Simulation summary

Calculations on ordered In0.25Al0.75P0.5Sb0.25As0.25 in Cm ((100) in-plane biaxial strain of -1%) with GGA-PBEsol yield an atomic volume of 24 A^3/atom.
With r2SCAN+rVV10, we obtain for Ta2CoNiSi4 in Pm an electronic DOS in a window of about ±0.2 eV centered on the Fermi energy of 0.384 states/eV per atom.
With r2SCAN+SOC, we obtain for Hg3S4Sn in P-43m ((001) in-plane biaxial strain of -1%) a theoretical band-gap energy of 0.5 eV.
With r2SCAN meta-GGA, we obtain for MnRh2Pb4 in P4/mmm (remark: not the ground state) an atomic volume of 22 A^3/atom.
With r2SCAN meta-GGA, we obtain for BaPbPt in P213 a formation energy per atom of -0.8 eV atom⁻¹.
Calculations on AlMg2 in Pnma with EAM (force field) (remark: doubtful: it relaxed to a cell whose proportions differ from the given one's by over 8%) yield an atomic volume of 21 A^3/atom.
With HSE06 hybrid DFT, we obtain for BaMgP2Zn5 in P4/mmm (remark: doubtful: it includes the strain energy of another functional's geometry) a formation energy per atom of -0.3 eV atom⁻¹.
Calculations on ordered Sn0.375Ge0.375Si0.25 in R3m with r2SCAN meta-GGA yield a length of lattice vector a of 4.197 Å, a c lattice constant of 41.70 Å, a mass density of 4.937 g/cm3 and a nearest-neighbor distance averaged over all atoms of 2.553 Å.
Calculations on Pb2HfTiO6 in P4/mmm with DD-RSH-CAM yield a theoretical E_g^dir of 3.409 eV and a median optical excitation energy of 7.834 eV.
With HSE06 hybrid DFT, we obtain for Al2Ga2NP3 in P3m1 (remark: doubtful: it includes the strain energy of another functional's geometry) a formation energy per atom of -0.5 eV atom⁻¹.
Calculations on F5MgV in C2/c (in the unit cell of MgInF5) with Hartree-Fock yield a largest local magnetic moment (spin contribution) of 1.905 μB.
Calculations on BaBrHO in P63mc with HSE12 yield a theoretical band-gap energy of 6.2 eV.
With SOGGA, we obtain for LaNiO3 in Imma ((001) plane strained biaxially by -4.5%, remaining dimensions unchanged) an electronic DOS in a window of about ±0.2 eV centered on the Fermi energy of 0.274 states/eV per atom, a ΔE vs. the undeformed cell of 71.34 meV atom⁻¹ and a half-trace of the in-plane stress tensor (compression negative) of -25.93 GPa.
Calculations on willemite-type zinc germanate (under uniaxial strain of -2% in the [0001] direction) with PET-OMAD-S+D3(BJ) (machine-learned potential) yield an atomic volume of 13 A^3/atom. In the lab, unstrained Zn2GeO4 (R-3) shows a volume of 13.41 Å³/atom (diffraction).
Calculations on hexagonal GaInO3 in P63/mmc (strained +3.38% in shear between [11-20] and [0001]) with GGA-PBEsol yield a ΔE vs. the undeformed cell of 3.804 meV atom⁻¹ and a shearing stress of 3.118 GPa.
Calculations on Mg4NiO5 in C2/m (spins up-up-down) with TASK yield a largest local magnetic moment (spin contribution) of 1.666 μB.